orthorhombic Na4SeSO8 (space group F222, no. 22)
functional: DFT (LDA)
calculated largest gap near E_F: 3.727 eV
calculated HOMO-LUMO gap: 3.727 eV

NiCu, (11-20) slab, roughly 7 Å in thickness, a {110} face of the cubic parent, outermost copper substituted with silver
functional: DFT (PBEsol)
average nearest-neighbor distance: 2.413 angstrom
height difference Δz between the highest and lowest atoms: 6.777 angstrom
distance from a substituent to the closest unsubstituted atom of the slab: 2.526 angstrom

rhombohedral ordered Mg0.5Cd0.5S (space group R3m, no. 160), Se_S defect (next to 3 Cd and 1 Mg), 1-in-14 replacement
functional: DFT (PBE)
calculated largest gap near E_F: 1.766 eV
calculated HOMO-LUMO gap: 1.766 eV

rocksalt SrO (space group Fm-3m, no. 225)
functional: PW91
electron effective mass: 0.53 m_e
measured: electron mass = 0.77 m_e (polaron, Hall mobility)

NaSnP (space group P63mc), neutral P-on-Sn antisite, 24-atom cell
functional: rSCAN
remark: doubtful
total spin magnetic moment of the cell: 0.100 μB
largest local magnetic moment (spin contribution): 0.012 μB

rhombohedral NiPt(11-20) (space group R-3m, no. 166), 9.3-Å-thick slab
functional: DFT (PBEsol)
total magnetic moment per atom: 0.55 μB per atom

hexagonal TaMoN2 (space group P-6m2, no. 187), neutral Ta_Mo defect, 36-atom simulation cell, with respect to the elemental phases
functional: DFT (LDA)
remark: doubtful: it includes the strain energy of another functional's geometry
energy of formation: -2.08 eV

orthorhombic TiWO5(100) (space group Pmn21, no. 31), 3.8-Å-thick slab
functional: HSEsol
EA: 3.86 eV

AuCu I(110), 8.1-Å-thick slab
functional: WC
electronic density of states near the Fermi level (within about 0.2 eV): 0.310 states/eV per atom

Fe, (001) slab, approx. thickness 8 Å, Ni instead of the outermost Fe
functional: DFT (PBEsol)
remark: doubtful: the cells may be in different spin or electronic states, so their differences needn't come from the stated change
total magnetic moment per atom: 1.73 μB per atom

B1 BaO(001), 14.0-Å-thick slab
functional: HSE06@PBE
EA: 0.92 eV
measured: BaO (Fm-3m): electron affinity = 1.3 eV

trigonal ordered Zr0.5Ti0.5S1.5Se0.5 (space group P3m1, no. 156), Sb_Zr defect, 1-in-4 replacement
functional: DFT (LDA)
calculated HOMO-LUMO gap: 0.000 eV

rhombohedral ordered In0.5Ga0.5AlO3 (space group R3, no. 146)
functional: r2SCAN+D4
remark: doubtful
hole eff. mass (directional harmonic avg.): 1.874 m_e

hexagonal ZrSSe (space group P-6m2, no. 187), Sb_Se defect, 1-in-8 replacement
functional: DFT (LDA)
remark: doubtful: it includes the strain energy of another functional's geometry
substitution energy: 1.83 eV

B1 HfC(110), 9.7-Å-thick slab
functional: DFT (LDA)
workfunction: 3.83 eV
measured: HfC (Fm-3m): work function = 4.63 eV

MoVSeTe3 (space group P3m1)
functional: r2SCAN+D3(BJ)
spin polarization near E_F: 29.75 %
largest local magnetic moment (spin contribution): 1.232 μB

Mg3Lu, (111) film, about 10 Å thick, with Y for the outermost Lu
functional: DFT (LDA)
electronic density of states near the Fermi level (within about 0.2 eV): 0.765 states/eV per atom

LaCo2Ge2 (space group I4/mmm), Gd substituting for La, 1 in 5
functional: DFT (PBEsol)
substitution energy: -0.11 eV

h-WO3(11-20) (space group P6/mmm, no. 191), 4.9-Å-thick slab
functional: PET-OMat-S (machine-learned potential)
surface energy per unit area: 1.85 J/m^2

zincblende BP(110), 11.3-Å-thick slab
functional: DFT (PBE)
surface energy per unit area: 1.97 J/m^2

MgZnHf2O6 (space group R3)
functional: MACE-MPA-0+D3(BJ) (machine-learned potential)
ΔE_f: -3.13 eV per atom

rhombohedral ordered In0.8Al0.2P(11-20) (space group R3m, no. 160), 8.2-Å-thick slab
functional: DFT (LDA)
valence band maximum below the vacuum level: 5.52 eV

monoclinic Pb6SeS5 (space group C2/m, no. 12)
functional: PET-OMat-S (machine-learned potential)
bulk modulus B_0: 49 GPa

zincblende ZrC, neutral O_i defect, 32-atom simulation cell, C-rich chemical potentials
functional: SevenNet-l3i5 (machine-learned potential)
energy of formation: -2.09 eV